Calculated properties

According to AM05, the (111) surface of L12 PdNi3 (thickness t = 8.4 Å) has a calculated bandgap energy of 0.0 eV.
At the GGA-PBEsol level, the (100) surface of bismuth tantalum telluride (BiTaTe4) (space group Pmn2_1) (thickness t = 5.8 Å) shows an EA of 4.5 eV.
At the PBEsol+D3 level, the (100) surface of Ga3P2As (space group Imm2) (thickness t = 7.8 Å) shows a calculated bandgap energy of 1.1 eV.
At the WC level, ScInGaAlO6 (space group R3) shows an electron effective mass m* of 0.34 m0.
At the GGA-PBE level, CuIn2 intermetallic (space group C2/m) shows a lattice parameter a of 5.592 Å, a b lattice parameter of 3.582 Å, a lattice constant c of 6.478 Å, a volumetric mass density of 7.508 g/cm³, a mean nearest-neighbour (NN) spacing of 2.721 Å and an interaxial angle β in the conventional cell of 92.06 °.
At the HSEsol level, an ultrathin sheet of SnGePI shows a VBM depth below vacuum of 5.5 eV.
At the GGA-PBEsol level, LuTe (space group P63/mmc) shows a mean atomic volume of 26 Å³ per atom. In the lab, LuTe (Fm-3m) shows a volume of 26.48 Å³/atom (diffraction).
According to r²SCAN, a neutral nitrogen vacancy defect (site 2 of 2) in δ-molybdenum mononitride (space group P6_3mc) (32-atom supercell, N-rich conditions) has an E_f of 2.3 eV.